formula	symmetry	system	functional	remark	result	experiment
Sc₃InS	R3̄m, rhombohedral	bismuth-for-indium substitution, 1 in every 7 substituted	r²SCAN	-	lattice constant a 6.820 Å; lattice constant c 8.292 Å; mean distance from the doped site to its 12 nearest neighbours 3.513 Å; change in volume per atom 0.387 %	-
L12 TaCo3	Pm-3m	Ru substituting for Ta, 1 in 8	MACE-MPA-0 (machine-learned potential)	-	substitution energy 2.04 eV	-
InSn2Br5	Fmmm	-	r²SCAN	-	lattice constant a 11.87 Å; lattice constant b 11.88 Å; lattice constant c 14.55 Å	-
LaIr2Al3	P6/mmm	neutral Al-on-Ir antisite, 36-atom cell	PBEsol	-	density of states within about 0.4 eV of the Fermi level 0.580 states/eV per atom	-
Y₃Zn₄Al₇	P1̄, triclinic	neutral missing zinc atom (9-fold site), supercell size: 28 atoms, reference: pure elements	vdW-DF-cx	doubtful: it includes the strain energy of another functional's geometry	defect formation energy 1.19 eV	-
NaAcFeH6	P3m1	neutral H interstitial, 27-atom cell, from the pure elements	PBEsol	-	defect formation energy 0.33 eV	-
CsRbNa₂Zn₂S₄	C2, monoclinic	-	PBEsol	-	mean electron mass 0.26 electron masses	-
La₂Rh₃ZnSi₄	P4̄m2, tetragonal	neutral antisite zinc on the silicon sublattice (site 1 of 3), supercell size: 40 atoms, reference: pure elements	HSE06	doubtful: it includes the strain energy of another functional's geometry	defect formation energy 1.16 eV	-
Ti4InSbN2	P-6m2	(11-20) surface, 4.7 Å film	MACE-MPA-0 (machine-learned potential)	-	surface energy 1.53 J/m²	-
Ag₃Al₇(1 1 0) surface	C2/m, monoclinic	slab thickness = 8.7 Å	HSEsol	-	work function 4.13 eV	-
K₄Au₂PBi	Amm2, orthorhombic	-	MACE-MPA-0 (machine-learned potential)	doubtful: it relaxed to a cell whose proportions differ from the given one's by over 8%	volume 33.4 Å³ per atom	-
CrIrAl₂(1 1 0) surface	Fm3̄m, cubic	slab thickness = 6.4 Å	PBEsol	-	density of states within about 0.2 eV of the Fermi level 0.499 states/eV per atom; largest spin moment on one atom 3.171 μB	-
Nb₂AsP	Cm, monoclinic	-	r²SCAN+rVV10	doubtful: it includes the strain energy of another functional's geometry	energy of formation -0.93 eV per atom	-
Ba₄BiP	P4/mmm, tetragonal	neutral missing bismuth atom, supercell size: 24 atoms, reference: pure elements	HSE06	doubtful: it includes the strain energy of another functional's geometry	defect formation energy 3.61 eV	-
HAlSO₅	C2/c, monoclinic	-	HSE06	-	calculated widest gap near the Fermi level 8.132 eV; calculated gap between filled and empty levels 8.132 eV	-
Zr2I2BrCl	P1	-	r²SCAN+D3(BJ)-ATM	doubtful	mean electron mass 0.92 electron masses	-
Sc₃S₂(112̄0) surface	R3̄m, rhombohedral	slab thickness = 7.1 Å	PBEsol	-	work function 3.18 eV	-
Hf₃NbCN₂	I4mm, tetragonal	titanium-for-hafnium substitution (4-fold site), 1 in every 15 substituted	TM	doubtful: it includes the strain energy of another functional's geometry	substitution energy 0.06 eV	-
Au₂Sn₂Sb(0 1 0) surface	Cmc2₁, orthorhombic	slab thickness = 6.3 Å	PBEsol	-	surface energy 0.56 J/m²	-
MgRuO₄(0 0 1) surface	P2₁/c, monoclinic	slab thickness = 10.0 Å	MS0	-	density of states within about 0.2 eV of the Fermi level 0.703 states/eV per atom	-
L-Mg₂NF	-	-	HSE06	-	calculated smallest direct gap 3.691 eV; median energy of the optical transitions 9.960 eV	-
Lu₂C₃N₆	R32, rhombohedral	-	HSE06	-	lattice constant a 6.282 Å; lattice constant c 14.91 Å; density 4.594 g/cm³; mean distance to the nearest neighbour 1.414 Å; mean distance from Lu to its 6 nearest neighbours 2.320 Å	a = 6.273, c = 14.681 Å (293 K, diffraction)
InAl₃Te₄	P6₃mc, hexagonal	silicon-for-aluminum substitution (site 2 of 3), 1 in every 18 substituted	r²SCAN+D3(BJ)	-	lattice constant a 4.125 Å; lattice constant c 34.86 Å; mean distance from the doped site to its 4 nearest neighbours 2.601 Å; change in volume per atom -0.698 %	-
Tl₂PdClBr₃(0 1 0) surface	Amm2, orthorhombic	slab thickness = 15.2 Å	mBEEF	-	ionization potential 5.66 eV	-
CoPdSi	P4/nmm	-	PBEsol+SOC	-	density of states within about 0.2 eV of the Fermi level 0.739 states/eV per atom	-
TiMoCu	P4/nmm, tetragonal	neutral antisite molybdenum on the copper sublattice, supercell size: 24 atoms	HSE06	-	density of states within about 0.4 eV of the Fermi level 0.442 states/eV per atom	-
Hf₂ZrAl	P4/mmm, tetragonal	-	LDA	-	density of states within about 0.4 eV of the Fermi level 0.817 states/eV per atom	-
Rb₂NbCl₄Br₂	I4/mmm, tetragonal	-	SG4	-	calculated band gap 0.00 eV	-
Ga₄NPAs₂(1 0 0) surface	I4̄2m, tetragonal	slab thickness = 8.0 Å	HISS	doubtful: the run may have ended in a false, metastable or unconverged electronic or spin state	calculated band gap 0.00 eV	-
RhCo	-	(110)-cut slab, approx. thickness: 9 Å, orientation: {100} (parent cubic basis)	HSE06	doubtful	work function 4.54 eV	-
Ge₂Si₅	I4̄m2, tetragonal	tin-for-germanium substitution (site 2 of 2), 12.5% Sn substitution	HSE06	-	calculated widest gap near the Fermi level 0.853 eV; calculated gap between filled and empty levels 0.853 eV	-
CdHg₄S₂Se₃	I4̄m2, tetragonal	-	PET-OMat-S (machine-learned potential)	-	energy of formation -0.26 eV per atom	-